Within DFT-PBEsol, BaSrZrSnO6 (P42/mmc) (remark: doubtful) is found to have an electron effective mass of 0.43 mₑ.
Within r²SCAN+rVV10, ZnSn3O4 (#99) (pressure: 3 GPa) is found to have an electron effective mass of 0.48 mₑ.
PbHg2S2Se (P3m1) was studied in DFT-PBE (remark: doubtful: the gap is so narrow that the bands may be inverted), where its electron effective mass equals 0.09 mₑ.
NaLaSn2O6 (#123) was studied in DFT-PBEsol, where its electron effective mass equals 0.22 mₑ.
Within DFT-PBE, Mg2Hg4S5Se (#156) (remark: doubtful: the gap is so narrow that the bands may be inverted) is found to have an electron effective mass of 0.05 mₑ.
Within DFT-PBE, Cd2ZnSeTe2 (#44) is found to have an electron effective mass of 0.06 mₑ.
Within DFT-r2SCAN, LaLuAl2O6 (#164) is found to have an electron effective mass of 0.40 mₑ.
Within optB88-vdW, TiCl4 (#13) is found to have an electron effective mass of 4.75 mₑ.
Within r²SCAN+D3(BJ), moschelite (HgI) (I4/mmm) (at 1 GPa) is found to have an electron effective mass of 0.19 mₑ.
BaSnTi2O6 (#38) was studied in DFT-PBEsol, where its electron effective mass equals 1.01 mₑ.
Zn3InGaO6 (#160) ((0001) in-plane biaxial strain of +3.6%) was studied in DFT-PBEsol (remark: doubtful: the differences between the cells may be largely numerical noise or rounding), where its electron effective mass equals 0.17 mₑ. In experiments on unstrained Zn3InGaO6 (R-3m), the electron mass is 0.2 m_e (Seebeck coefficient against carrier density).
MgTiO3 (#99) was studied in revPBE (remark: doubtful), where its electron effective mass equals 1.07 mₑ.
Within r²SCAN+rVV10, GaB3N2As2 (Pmm2) is found to have an electron effective mass of 0.46 mₑ.
Within DFT (LDA), ordered Sc0.25Al0.75N (#221) is found to have an electron effective mass of 0.39 mₑ.
Within PBE+D3, AlCl3 (#12) (pressure: 4 GPa) is found to have an electron effective mass of 0.78 mₑ.
CdSn2O5 (#63) (in the ZnSn2O5 lattice) was studied in DFT-PBE, where its electron effective mass equals 0.21 mₑ.
Within DFT-PBE, Na2BaMgPNO8 (P3) (+3.6% uniaxial strain along [11-20]) is found to have an electron effective mass of 0.62 mₑ.
ordered Ge0.25Si0.75O2 (#12) was studied in DFT-r2SCAN, where its electron effective mass equals 0.47 mₑ.
ScAlO3 (#8) was studied in DFT-PBEsol (remark: doubtful), where its electron effective mass equals 1.27 mₑ.
Within DFT-PBEsol, BaPbZr2O6 (#38) ((100) in-plane biaxial strain of -3%) (remark: doubtful) is found to have an electron effective mass of 0.62 mₑ.
LiAg3Cl2Br2 (#99) was studied in DFT-PBE, where its electron effective mass equals 0.26 mₑ.
tetragonal WO3 (#129) (shear strain of +4.5% between the [001] and [110] directions) was studied in WC (remark: doubtful), where its electron effective mass equals 0.24 mₑ. When unstrained WO3 (P21/c) is measured, the electron mass is 0.9 m_e (298 K, approximate value).
6H-SiC was studied in DFT-r2SCAN, where its electron effective mass equals 0.59 mₑ. When SiC (P63mc) is measured, the electron mass is 0.61 m_e (6H).
CaGaGeH (#156) ((0001) in-plane biaxial strain of +1%) was studied in revPBE, where its electron effective mass equals 0.21 mₑ.
Within DFT-r2SCAN, NaLiGa2Se4 (#20) is found to have an electron effective mass of 0.29 mₑ.
Within DFT-PBEsol, a two-dimensional (2D) nanosheet of WMoS3Se (+1.6% in-plane uniaxial strain perpendicular to the shortest lattice vector, other dimensions fixed) is found to have an electron effective mass of 0.39 mₑ.
NaAgTa2O6 (#146) was studied in PBE+U, where its electron effective mass equals 0.47 mₑ.
In2Si2O7 (#12) (in the Y2Si2O7 lattice) was studied in DFT-PBEsol, where its electron effective mass equals 0.32 mₑ.
MgCdZnO3 (#156) ((11-20) in-plane biaxial strain of -1%) was studied in DFT-r2SCAN, where its electron effective mass equals 0.24 mₑ.
Ga4SeS3 (P3m1) (+0.75% biaxial strain in the (0001) plane) was studied in PBE+D3(BJ), where its electron effective mass equals 0.17 mₑ.
Within DFT-PBEsol, Y4Sc2InGaN8 (#8) ((001) in-plane biaxial strain of -1.2%) is found to have an electron effective mass of 0.29 mₑ.
Pb2MgS2Se (#156) was studied in PBE+U, where its electron effective mass equals 0.27 mₑ.